First-principles data

GaScAl2O6 in I-42m | DFT-PBE | hole eff. mass (directional harmonic avg.) 1.387 mₑ
K2NaCl3 in I4/mmm, (001) plane strained biaxially by -2% | vdW-DF-cx | hole eff. mass (directional harmonic avg.) 1.753 mₑ | strain-induced change in total energy 3.883 meV atom⁻¹ | mean in-plane stress σ∥ (positive = tensile) -1.154 GPa
AlPN2 in R3m | DFT-PBEsol (remark: doubtful: the gap is so narrow that the bands may be inverted) | hole eff. mass (directional harmonic avg.) 0.440 mₑ
ZnGa6SiN8 in P-42m, +3.6% shear strain between [110] and [001] | DFT-PBEsol (remark: doubtful) | hole eff. mass (directional harmonic avg.) 0.493 mₑ
HfTiZr2O8 in P-42m, uniaxial [001] strain of +1.5% | DFT-r2SCAN (remark: doubtful) | hole eff. mass (directional harmonic avg.) 2.721 mₑ
BaCdF4 in R-3m | DFT-PBEsol (remark: doubtful) | hole eff. mass (directional harmonic avg.) 4.758 mₑ
CuGaSSe in Cc, under biaxial strain of +2.4% in the (100) plane, other dimensions fixed | RPBE (remark: doubtful: the gap is so narrow that the bands may be inverted) | hole eff. mass (directional harmonic avg.) 0.502 mₑ
Li4AgCl5 in R-3m, +2% uniaxial strain along [11-20], other dimensions held | DFT (LDA) (remark: doubtful) | hole eff. mass (directional harmonic avg.) 2.323 mₑ
Sb2CO5 in Imm2 | DFT (LDA) | hole eff. mass (directional harmonic avg.) 1.303 mₑ
Sn2OH2 in C2/m, (010) plane strained biaxially by +1.5% | rev-vdW-DF2 | hole eff. mass (directional harmonic avg.) 0.310 mₑ | strain-induced change in total energy 0.782 meV atom⁻¹ | mean in-plane stress σ∥ (positive = tensile) 0.747 GPa
cotunnite-type CaF2 | DFT-PBEsol | hole eff. mass (directional harmonic avg.) 2.147 mₑ
LaBiAl2O6 in P4/nbm | PBEsol+D3 | hole eff. mass (directional harmonic avg.) 1.003 mₑ
PbSiP2 in R3m | optB88-vdW (remark: doubtful) | hole eff. mass (directional harmonic avg.) 0.473 mₑ
ZnAl2P2I2 in C2, (001) plane strained biaxially by -1% | DFT-PBE | hole eff. mass (directional harmonic avg.) 0.730 mₑ | strain-induced change in total energy 1.407 meV atom⁻¹ | mean in-plane stress σ∥ (positive = tensile) -0.769 GPa
ScGaAl2N4 in Cm, at 5 gigapascals | DFT-PBEsol | hole eff. mass (directional harmonic avg.) 1.613 mₑ
MgCdSSe in R3m, uniaxial [11-20] strain of +2.25% | DFT-PBEsol | hole eff. mass (directional harmonic avg.) 0.387 mₑ | strain-induced change in total energy 1.721 meV atom⁻¹ | axial stress under uniaxial loading (tensile positive) 1.007 GPa
otavite (CdCO3), (0001) plane strained biaxially by +4.5% | DFT-PBEsol | hole eff. mass (directional harmonic avg.) 1.683 mₑ | strain-induced change in total energy 23.27 meV atom⁻¹ | mean in-plane stress σ∥ (positive = tensile) 7.375 GPa
zinc-blende GaP in F-43m, +2% biaxial strain in the (110) plane | DFT (LDA) | hole eff. mass (directional harmonic avg.) 0.188 mₑ | strain-induced change in total energy 9.418 meV atom⁻¹ | mean in-plane stress σ∥ (positive = tensile) 3.732 GPa; vs lab value: unstrained GaP (zincblende, F-43m): hole mass = 0.5 m_e (300 K)
ScGaO3 in C2/m, -3% [100] uniaxial strain, lateral dimensions fixed | DFT-PBE | hole eff. mass (directional harmonic avg.) 1.258 mₑ
ordered Sn1.5Ge1.5N4 in Pm, (001) plane strained biaxially by +2.25% | DFT-PBEsol (remark: doubtful) | hole eff. mass (directional harmonic avg.) 5.872 mₑ
Sr2AlTaO6 in P4/mmm, [001], [100] shear strain component = +1.2% | revPBE (remark: doubtful) | hole eff. mass (directional harmonic avg.) 1.289 mₑ
SiGeN2O in P21 | DFT-PBEsol (remark: doubtful) | hole eff. mass (directional harmonic avg.) 1.974 mₑ
InAl5As2Sb4 in P3m1 | DFT-PBEsol | hole eff. mass (directional harmonic avg.) 0.140 mₑ
cubic CsPbBr3, uniaxial [110] strain of -2.4% | DFT-PBEsol | hole eff. mass (directional harmonic avg.) 0.132 mₑ | strain-induced change in total energy 1.085 meV atom⁻¹ | axial stress under uniaxial loading (tensile positive) -0.344 GPa; vs lab value: unstrained CsPbBr3 (Pnma): hole mass = 0.26 m_e (angle-resolved photoelectron spectroscopy)
Rb3CsCl3I in Pm-3m, uniaxial [110] strain of -2% | DFT-PBE | hole eff. mass (directional harmonic avg.) 1.443 mₑ | strain-induced change in total energy 0.781 meV atom⁻¹ | axial stress under uniaxial loading (tensile positive) -0.259 GPa
ordered Si0.5Ge0.5 in Cm | DFT (LDA) | hole eff. mass (directional harmonic avg.) 0.122 mₑ
Ge2N2O in Cmc21, +1.5% biaxial strain in the (001) plane, other dimensions held | DFT-PBE (remark: doubtful) | hole eff. mass (directional harmonic avg.) 1.630 mₑ
Al2S3 in Cc, under biaxial strain of -4.5% in the (001) plane, other dimensions fixed | DFT-PBEsol (remark: doubtful) | hole eff. mass (directional harmonic avg.) 0.905 mₑ
rutile SnO2 in P42/mnm, (001) plane strained biaxially by +2% | WC | hole eff. mass (directional harmonic avg.) 1.479 mₑ
K3Sb2Cl9 in P321, +3% biaxial strain in the (0001) plane, other dimensions held | DFT-r2SCAN | hole eff. mass (directional harmonic avg.) 0.798 mₑ | strain-induced change in total energy 1.743 meV atom⁻¹ | mean in-plane stress σ∥ (positive = tensile) 0.448 GPa
MgSnO2 in P4mm | DFT (LDA) (remark: doubtful) | hole eff. mass (directional harmonic avg.) 1.662 mₑ
CdInAlO4 in Imma, (001) plane strained biaxially by +1.5% | DFT (LDA) | hole eff. mass (directional harmonic avg.) 1.307 mₑ